DFT results

LDA run on hexagonal Na3Sb (P6_3/mmc) finished: average volume per atom = 27.7 Å³ per atom; vs measured: volume = 29.48 Å³/atom (diffraction)
PBEsol run on α-Ti2O3 finished: average volume per atom = 10.2 Å³ per atom; vs measured: volume = 10.53 Å³/atom (diffraction)
LDA run on HfTiGeSi3 (C2) finished: average volume per atom = 15.0 Å³ per atom
PET-MAD-S 1.6+D3(BJ) (machine-learned potential) run on ordered W0.5Mo0.5S1.5Se0.5 (Pm) finished: average volume per atom = 18.5 Å³ per atom
PET-OMAD-S (machine-learned potential) run on Mg6SiSn2 (Immm) finished: average volume per atom = 24.0 Å³ per atom
PBEsol run on ordered Sn0.5Ge0.5S0.5Se0.5 (R3m) (remark: doubtful: it relaxed to a cell whose proportions differ from the given one's by over 8%) finished: average volume per atom = 22.7 Å³ per atom
PBE+D3 run on ordered Zn0.75Cd0.25Te (P-43m) finished: average volume per atom = 30.4 Å³ per atom
r²SCAN run on Mo3Ag2 (C2/m) finished: average volume per atom = 16.0 Å³ per atom